Simulation summary

Compound & Space group & Case & experiment & Functional & Remark & Result \\
\hline
lithium bromide (LiBr) & F-43m & - & LiBr (cubic, Fm-3m): formation enthalpy = -351 kJ/mol (298 K) & PET-OMAD-S+D3(BJ) (machine-learned potential) & - & E$_{form}$ -1.7 eV/atom \\
Sn$_2$Si$_6$C$_7$Ge & P3m1 & - & - & MACE-MPA-0 (machine-learned potential) & - & bulk modulus 130 GPa \\
tantala (Ta$_2$O$_5$) & Pmmn & -1.5% uniaxial strain along [001] & unstrained Ta2O5 (Pmmm): volume = 12.73 Å³/atom (diffraction) & DFT (PBEsol) & - & volume 14 Å³ per atom \\
magnesium iodide (MgI$_2$) & - & two-dimensional structure, -1.6% uniaxial strain in its plane, at right angles to a shortest lattice vector & - & DFT (PBEsol) & - & ionization potential (IP) 6.3 eV \\
Ca$_4$BiAs & I4mm & - & - & MACE-MPA-0 (machine-learned potential) & without LO-TO splitting & highest Γ-point phonon frequency 210 cm-1 \\
Ag2CuAl & P3m1 & -0.8% uniaxial strain along [11-20] & - & DFT (PBEsol) & - & electronic density of states near the Fermi level (within about 0.2 eV) 0.202 states/eV per atom; energy relative to the unstrained structure 0.474 meV per atom; uniaxial stress (+ tensile, − compressive) -1.131 GPa \\
ZnSnO2 & P4mm & - & - & DFT-LDA & - & hole effective mass m$_h$* harmonically averaged over directions 1.353 m₀ \\
Na3As-type rubidium antimonide & - & +2.4% biaxial strain in the (0001) plane & - & DFT (PBEsol) & - & energy relative to the unstrained structure 4.530 meV per atom; mean in-plane stress σ$_∥$ (positive = tensile) 0.621 GPa \\
β-nickel monoaluminide & - & at 4.5 GPa & NiAl (Pm-3m) at ambient pressure: volume = 11.96 Å³/atom (diffraction) & DFT (r2SCAN) & - & volume 11 Å³ per atom \\
YAl$_4$N$_5$ & Immm & - & - & PET-OMAD-S (machine-learned potential) & - & bulk modulus 218 GPa \\
NaNCO & R3m & +2.4% uniaxial strain along [0001] & - & PBE0 & - & calculated energy band gap 6.6 eV \\
molybdenum ditelluride (MoTe$_2$) & - & two-dimensional structure & - & DFT (PBE) & - & average in-plane Young's modulus of the sheet 78.81 N/m \\
B$_5$P$_3$As$_2$ & R3m & - & - & DFT (r2SCAN) & - & calculated minimum vertical band gap 2.915 eV \\
Al$_6$As$_5$Sb & P3m1 & +0.5% biaxial strain in the (0001) plane & - & HSE06@PBE & - & calculated minimum vertical band gap 1.312 eV \\
Zn$_2$SSe & P-4m2 & - & - & DFT (PBE) & - & volume 22 Å³ per atom \\
Fe$_2$CoNi & Pmmm & - & - & MACE-MPA-0 (machine-learned potential) & - & volume 11 Å³ per atom \\
RuCo$_2$Si$_6$ & P-3m1 & at 10 GPa & - & DFT (PBE) & - & electronic density of states near the Fermi level (within about 0.2 eV) 0.332 states/eV per atom \\
VHfCN & P4/mmm & - & - & SevenNet-l3i5 (machine-learned potential) & - & lowest zone-center optical phonon frequency (negative if imaginary) -124.4 cm-1 \\
As$_3$Se$_2$S & P-3m1 & at 20 GPa & - & DFT (r2SCAN) & - & electronic density of states near the Fermi level (within about 0.2 eV) 0.400 states/eV per atom \\
InTe & P63/mmc & - & - & PBE+D3(BJ) & - & elastic constant C$_{33}$ 35.92 GPa; elastic constant C$_{44}$ 9.25 GPa; ν (Hill average) 0.265 \\
AgCrS2 & R3m & - & - & PBE0 & - & magnetization M 0.8 μ_B/atom \\
SiAl$_2$ & P-3m1 & - & - & SevenNet-l3i5 (machine-learned potential) & - & lowest zone-center optical phonon frequency (negative if imaginary) 75.30 cm-1 \\
ZrGeSiO$_6$ & P2 & on the lattice of TiGeSiO6 & - & DFT (PBEsol) & - & calculated minimum vertical band gap 4.900 eV \\
perovskite potassium nickel trifluoride & Pm-3m & +1.6% biaxial strain in the (001) plane, other dimensions held & unstrained KNiF3 (cubic perovskite, Pm-3m): band gap = 6.2 eV (approximate value) & hybrid DFT (HSE06) & doubtful & calculated energy band gap 0.0 eV \\